Calculated properties

Ag1 Al2 Zr2 (P4/mbm) / DFT-PBEsol (remark: without LO-TO splitting) / highest optical phonon frequency at Γ: 387 cm⁻¹
Cd1 Mg2 Zr2 (I4/mmm) / rMS-RPBEl / calculated band-gap energy: 0.00 eV
zinc-blende ZnS (F-43m), +1% uniaxial strain along [001] / Stillinger-Weber (force field) / volume per atom: 19.8 Å³ per atom; vs experiment: unstrained ZnS (F-43m): volume = 19.78 Å³/atom (diffraction)
O4 Ti1 Zr1 (I4₁md) / rigid-ion Morse (force field) / volume per atom: 11.7 Å³ per atom
Br1 Cs1 H1 I1 (Pm) / DFT (LDA) / calculated band-gap energy: 3.76 eV
KPbF3 (Pmmn) / PET-MAD-S 1.6+D3(BJ) (machine-learned potential) / volume per atom: 20.0 Å³ per atom
Ag3 Cu1 Ti2 (P6̄m2), +1.5% biaxial (112̄0) strain at constant perpendicular cell length / DFT-PBEsol (remark: without LO-TO splitting) / highest optical phonon frequency at Γ: 209 cm⁻¹
F6 Fe1 Li1 (R3̄), under +5.4% shear between [0001] and [112̄0] / DFT-HSE06 / total magnetic moment per atom: 0.38 μB/atom
Li2 S4 Sn1 Zn1 (I4̄2m) / DFT-PBEsol / elastic modulus C33: 57.32 GPa / elastic modulus C44: 21.18 GPa / Poisson's ratio from the Hill-averaged bulk and shear moduli: 0.319 / longitudinal wave velocity of the polycrystalline aggregate: 4.632 km/s / transverse sound velocity vt of the polycrystalline aggregate: 2.388 km/s / elastic-constant Debye temperature TD: 289.7 K
Ag1 Pd1 Sn1 Zr1 (F4̄3m) / DFT-HSE06 / K0: 133 GPa
Cl6 Ga1 Nb1 (R3̄) / DFT-HSE06 / calculated band-gap energy: 1.93 eV
Ba1 Li2 Se1 Si1 Te3 (Cm) / DFT-PBEsol / electron band mass: 0.34 m₀
SnSi13 (R3m) / PET-OMat-S (machine-learned potential) / K0: 81 GPa
tetragonal YNbO₄ (I4₁/a) / DFT-HSE06 / calculated minimum direct energy gap: 5.632 eV; vs experiment: YNbO4 (monoclinic fergusonite, C2/c): band gap = 4.55 eV (powder, UV-vis diffuse reflectance)
Si3 Sn7 (R3m) / PET-OMAD-S (machine-learned potential) (remark: without LO-TO splitting) / highest optical phonon frequency at Γ: 427 cm⁻¹
Mo3 Nb2 Ta4 W3 (I4/mmm) / PET-OMat-S (machine-learned potential) / K0: 226 GPa
Al1 Ga2 In1 O6 (Cm) / SCAN+rVV10 / calculated band-gap energy: 2.76 eV
antiperovskite Ba3SnO (Pm-3m) / DFT-PBEsol / wavenumber of the lowest-lying optical phonon at the Brillouin zone centre (negative if imaginary): 40.28 cm⁻¹
BaSrCu3O5 (Amm2), -1% biaxial strain in the (001) plane / DFT-r2SCAN / density of electronic states g(E) within roughly 0.2 eV on either side of the Fermi level: 0.319 states/eV per atom / strain energy per atom: 1.438 meV/atom / mean biaxial stress (tension positive): -1.584 GPa
Ga1 Mn1 Si1 (I4/mmm), (001) plane strained biaxially by +1% / SevenNet-0 (machine-learned potential) / volume per atom: 13.7 Å³ per atom
RuPt (P-3m1) / DFT-HSE06 (remark: doubtful: it includes the strain energy of another functional's geometry) / ΔEf: 0.02 eV/atom
Ba1 Si2 (P6/mmm), uniaxial ε_[112̄0] = +1%, ε⊥ = 0 / MACE-MPA-0 (machine-learned potential) / wavenumber of the lowest-lying optical phonon at the Brillouin zone centre (negative if imaginary): -92.63 cm⁻¹
Ag1 Hf1 Zr1 (P4/nmm) / MS2 / density of electronic states g(E) within roughly 0.2 eV on either side of the Fermi level: 0.955 states/eV per atom
Al4 Ge1 O8 (C2/m) / TASK / electron band mass: 0.52 m₀
Al1 Li1 Te2 (P3̄m1) / r²SCAN+D3(BJ) / electron band mass: 0.28 m₀
Ge1 O8 Sn3 (P4̄m2) / DFT (LDA) / calculated minimum direct energy gap: 1.405 eV
Bi2 O8 Sb1 V1 (I4̄) / AM05+U / volume per atom: 13.2 Å³ per atom
Ge1 Pd2 Si1 (Pmc2₁) / DFT-PBEsol / wavenumber of the lowest-lying optical phonon at the Brillouin zone centre (negative if imaginary): 93.25 cm⁻¹ / electron-phonon coupling strength λ: 0.299 / electron mean free path at 300 K: 10.75 nm
MgTiF6 (Fm-3m) / DFT-PBEsol / calculated minimum direct energy gap: 4.715 eV
Al1 Ga1 Rh2 Y1 (Fmm2) / DFT-PBEsol / volume per atom: 17.4 Å³ per atom
Fe6 Ge1 Zn1 (P4/mmm), +1.6% biaxial (001) strain at constant perpendicular cell length / PBEsol+SOC / total magnetic moment per atom: 1.76 μB/atom
Ge1 Ni1 (Pmmn) / DFT-r2SCAN / electrical resistivity at 300 K: 13.5 micro-ohm cm; vs experiment: Ge1 Ni1 (Pnma): resistivity = 13.5 μΩ cm (film, 73 nm, 295 K)